| crystal | space group | system | experiment | functional | theoretical bandgap energy [eV] |
|---|---|---|---|---|---|
| anatase HfO2 | - | - | HfO2 (phase not stated): band gap = 5.5 eV (approximate) | DFT (LDA) | 4.34 |
| ScPb2TaO6 | Amm2 | - | - | HSEsol | 3.87 |
| Sn4CuAu3 | P-3m1 | +2% biaxial strain in the (0001) plane | - | DFT-PBE | 0.00 |
| elpasolite Cs2NaScBr6 | Fm-3m | - | - | DFT-PBEsol | 3.15 |
| α-LaB3O6 | - | +1.2% (001) biaxial strain | - | DFT-PBEsol | 4.91 |
| AuCu2AsSe3S | Cm | +3% uniaxial deformation along [001] | - | PBEsol+D3(BJ) | 0.00 |
| ScCdInO4 | R3m | - | - | DFT-r2SCAN | 1.71 |
| corundum-type Ga2O3 | - | -0.75% uniaxial deformation along [1-100] | unstrained Ga2O3 (α, corundum, R-3c): band gap = 5.1 eV | DFT-PBEsol | 2.69 |
| fluorite-type CoSi2 | - | -0.8% (110) biaxial strain | - | DFT (LDA) | 0.00 |
| ordered Ge0.125Si0.875 | Pm | - | - | HSEsol | 0.81 |
| In2NP | R-3m | - | - | r2SCAN+D3(BJ) | 0.00 |
| SnCd2F6 | Cmcm | - | - | DFT-PBEsol | 2.16 |
| Cu2RhPt | P3m1 | - | - | DFT-PBEsol | 0.00 |
| NdAlSi | I4_1md | +1.5% (001) biaxial strain | - | DFT-PBE | 0.00 |
| In6P3As2Sb | P-4m2 | - | - | DFT-HSE06 | 0.68 |
| CGeSi14 | P-42m | - | - | DFT-HSE06 | 0.77 |
| BiSb3Se2Te4 | Imm2 | - | - | DFT-PBEsol | 0.00 |
| CuMn2BiSe4 | Cm | - | - | DFT-PBEsol | 0.35 |
| TaVSe5 | Pm | - | - | LAK | 0.00 |
| β-BiI | - | uniaxial ε_[100] = +3%, ε⊥ = 0 | BiI (C2/m): band gap = 0.14 eV (ARPES on cleaved) | HSE06@PBE | 1.03 |
| Na2CuClBr2 | P3m1 | - | - | DFT-HSE06 | 3.39 |
| PbSiC2 | P3m1 | -1.5% (10-10) biaxial strain | - | DFT (LDA) | 0.71 |
| Na3VSb2Cl2 | Fmm2 | - | - | DFT-PBE | 0.00 |
| ordered Ge0.5Si2.5N4 | Pm | -1.5% (001) biaxial strain | - | PBE+D3(BJ) | 4.09 |
| Co2CuPtAl4 | P1 | +0.8% uniaxial deformation along [001] | - | DFT-r2SCAN | 0.00 |
| Cs3CuO | P6_3/mmc | +1% uniaxial deformation along [1-100] | - | DFT-PBEsol | 1.56 |
| WMoO6 | - | sheet | - | DFT-HSE06 | 2.45 |
| TaNbSi2 | R-3m | at 12 GPa | - | rSCAN | 0.00 |
| NbWS2Se2 | - | 2D sheet, uniaxial Δa/a0 = +1%, with a the shortest lattice vector | - | DFT-PBE | 0.00 |
| Rb4SnO4 | P-1 | +1% uniaxial strain along [100] | - | PBEsol0 | 4.31 |
| BaSrF4 | P4/mmm | - | - | GW (G₀W₀@PBE) | 9.44 |
| Al2O3 | R-3 | -1% uniaxial deformation along [0001] | unstrained Al2O3 (phase not stated): band gap = 8.8 eV (approximate) | DFT-HSE06 | 7.75 |